Computed values

DFT-HSE06 run on Rb4RuO4 [C2/m] finished: magnetic moment = 0.22 μB per atom
DFT-HSE06 run on FeCo2Ir2ZnGa2 [P4mm] finished: magnetic moment = 0.78 μB per atom
DFT-HSE06 run on Ta4TiNbFe2 [P4/mmm] finished: magnetic moment = 0.13 μB per atom
DFT-PBEsol run on L12-ordered CoPt3, uniaxial strain ∥ [001]: +1%, transverse dimensions constant finished: magnetic moment = 0.72 μB per atom; vs measured: unstrained Co0.25Pt0.75 (Pm-3m): saturation moment per atom = 0.7 μB
DFT-PBEsol run on GeMnSc [I4/mmm] finished: magnetic moment = 0.53 μB per atom
DFT-r2SCAN run on AlCo2Sn [P4/mmm], ordering with P4/mmm symmetry, 67% of pairs unlike finished: magnetic moment = 0.34 μB per atom
DFT-HSE06 run on Zn2V3MnO8 [R-3m], -0.75% biaxial strain in the (0001) plane finished: magnetic moment = 0.71 μB per atom
DFT-r2SCAN run on Mn3S2Se [P6_3mc] finished: magnetic moment = 2.50 μB per atom
DFT-HSE06 run on F6NiRu [P312], uniaxial strain ∥ [1-100]: -1% finished: magnetic moment = 0.50 μB per atom
DFT-PBEsol run on FeInO4 [I4_1md], lattice parameters set to FeAlO4 values finished: magnetic moment = 0.00 μB per atom
r2SCAN+SOC run on PuAl3 [Pm-3m], +4.5% biaxial strain in the (001) plane finished: magnetic moment = 0.00 μB per atom
MGGAC run on IrCr2SbO8 [Cmmm] (remark: doubtful) finished: magnetic moment = 0.33 μB per atom
DFT-r2SCAN run on CoCu10FePd4 [C2/m] finished: magnetic moment = 0.32 μB per atom
DFT-HSE06 run on CuHg3Mg2O6 [C2/m] finished: magnetic moment = 0.08 μB per atom
DFT-r2SCAN run on As4Nb3Te4V [C2], under 8 GPa pressure finished: magnetic moment = 0.18 μB per atom
OFR2 run on Cr5NiS8 [P2/m] finished: magnetic moment = 1.09 μB per atom
DFT-PBEsol run on Fe2GaGeNi12 [I4/mmm] finished: magnetic moment = 0.69 μB per atom
AK13 run on C8H5NiS5 [P2_1], under 6 GPa pressure finished: magnetic moment = 0.05 μB per atom
DFT-r2SCAN run on D03 Fe3Ge, ε_biax = +2% in the (110) plane finished: magnetic moment = 1.73 μB per atom; vs measured: unstrained Fe3Ge (Fm-3m): saturation moment per atom = 1.323 μB (saturation magnetisation)
DFT-PBEsol run on Nb2RuIrO8 [Imm2], +1.5% biaxial strain in the (001) plane, other dimensions held finished: magnetic moment = 0.08 μB per atom
DFT-r2SCAN run on Fe2Ni2Pd3Pt [Pmmm] finished: magnetic moment = 1.21 μB per atom
DFT-r2SCAN run on MnCoPt6 [P4mm] finished: magnetic moment = 0.00 μB per atom
DFT-PBEsol run on CoIrLu2 [P4/mmm], lattice parameters set to Sc2IrCo values finished: magnetic moment = 0.06 μB per atom
DFT-r2SCAN run on UNi2P2 [I4/mmm], +2.25% uniaxial strain along [110] finished: magnetic moment = 0.49 μB per atom